With PBEsol, we obtain for Ti3Si5Ge (space group C2) a θD from elastic constants of 689.5 K.
Calculations on NiSe (space group Cmcm) with r2SCAN yield a θD from elastic constants of 238.7 K.
With PBEsol, we obtain for SrPbMgH6 (space group P3m1) a θD from elastic constants of 348.5 K.
Calculations on LaZnSi (space group P-6m2) with LDA yield a θD from elastic constants of 386.0 K.
Calculations on Al5GaNP3As2 (space group Pm) with GFN1-xTB (tight binding) yield a θD from elastic constants of 394.3 K.
With r2SCAN, we obtain for SrAgAs (space group P6_3/mmc) a θD from elastic constants of 271.7 K. Measurements on it find a Debye temperature of 220 K (single crystal, calorimetric, low-temperature Cp/T fit with T^3 and T^5 terms).
With PBEsol, we obtain for ordered Cd0.8Mg0.2S (space group I-4m2) a θD from elastic constants of 233.2 K.